InGaB4As6 (Cm), -3% uniaxial strain along [001] / DFT-r2SCAN / calculated band gap: 0.34 eV
KrF2 (P42/mnm), at 4 GPa / HSE06+D3(BJ) / calculated band gap: 4.93 eV
La2Zr2S7 (Fd-3m, cubic) / DFT-HSE06 / calculated band gap: 2.29 eV
NbPt3 (Pm-3m, cubic), uniaxial [001] strain of -1.5% / SOGGA / calculated band gap: 0.00 eV
potassium tetrachloroplumbate(II) (C2/m, monoclinic), -1.6% biaxial strain parallel to (001) / DFT-PBEsol / calculated band gap: 3.40 eV
CaOsFeO6 (P-31m, trigonal), fixed BaOsFeO6 cell / DFT-PBEsol / calculated band gap: 0.00 eV
InGaSe3 (P63/mmc) / r2SCAN+D3(BJ) / calculated band gap: 0.00 eV
TiNiAl4 (I212121) / DFT-HSE06 / calculated band gap: 0.00 eV
HfTiAsSb (P3m1, trigonal), ordered P3m1 structure with 12% unlike-atom pairs / DFT-PBEsol / calculated band gap: 0.00 eV
MoIrNi (P2_1/m, monoclinic), -0.5% biaxial strain parallel to (001) / HSEsol / calculated band gap: 0.00 eV
In3GaP4 (R-3m), at 6 GPa / DFT-r2SCAN / calculated band gap: 0.00 eV; vs measured: In0.75Ga0.25P (P63mc): band gap = 1.6 eV (nanostructure, 10 K, photoluminescence assigned to band-to-band emission)
InAl3SbAs3 (P1, triclinic) / DFT (LDA) / calculated band gap: 0.65 eV